DFT results

Within r2SCAN+rVV10, BiAuCs2 [#164] is found to have a volume per atom of 47 A^3/atom.

HoSeF [#129] (compare: structure) was studied in PBEsol (remark: 4f levels left out), where its volume V from the PBE functional revised for solids (PBEsol) equals 16.82 A^3/atom and its PBEsol formation energy equals -2.912 eV atom⁻¹.

Within HSE06, Cu3CsOTe [#156] is found to have a calculated band gap of 1.7 eV.

Within PBEsol, fully quasi-harmonic, NbZrSi [#129] is found to have a full-QHA α_V/3 at 300 K (PBEsol) of 6.1 ppm/K.

When Zn2P2S6 (C2/m) is measured, the optical gap is 3.4 eV. Zn2P2S6 [P-1] was studied in r2SCAN+rVV10, where its calculated band gap equals 3.1 eV.

Within HSE06, LiAsN2 [Pna21] is found to have a calculated band gap of 4.9 eV.

Within r2SCANh, AgNbO3 [Pm-3m] is found to have a total magnetic moment per atom of 0.0 μ_B/atom.

Measurements on PtHfSi (Pnma) find a volume of 15.91 Å³/atom (diffraction). Within r2SCAN, PtHfSi [#189] is found to have a volume per atom of 16 A^3/atom.

TaTi2B6 [#166] was studied in r2SCAN, where its ΔH_f equals -1.0 eV atom⁻¹.

As measured, CoF2 (P42/mnm) has a volume of 11.68 Å³/atom (293 K, diffraction). cobalt difluoride (CoF2) [#12] was studied in r2SCAN+U, where its volume per atom equals 12 A^3/atom.

Within r2SCAN, chromium antimony trisulfide (CrSbS3) [#62] is found to have a density of 4.29 g/cm³, a formation energy ΔE_cp relative to the most competing phases of -19 meV per atom and a cohesive energy (E_coh) of 3.67 eV atom⁻¹.

Fe4CaAs2 [#136] was studied in r2SCAN, where its volume per atom equals 16 A^3/atom.